Task: estimate the DFT-HSE06 result for CaFe2O4-type strontium indate.
Answer: calculated band gap 3.46 eV
Experiment gives SrIn2O4 (Pnma) a band gap of 3.8 eV (orthorhombic, powder, UV-vis diffuse reflectance).

Task: estimate the DFT-r2SCAN result for a (1 0 0)-oriented surface of titanium vanadium oxide (TiV2O7) (Pa-3).
Answer: surface energy 0.39 J/m²